Crystal	Symmetry	Functional	Result	expt.
AgHgNaO2	I4mm, no. 107	DFT-PBEsol	density of states within about 0.2 eV of the Fermi energy 0.119 states/eV per atom	-
ZnV2O4	I41/amd	MACE-MPA-0 (machine-learned potential)	cell volume per atom 11.2 Å³/atom	ZnV2O4 (Fd-3m): volume = 10.62 Å³/atom (diffraction)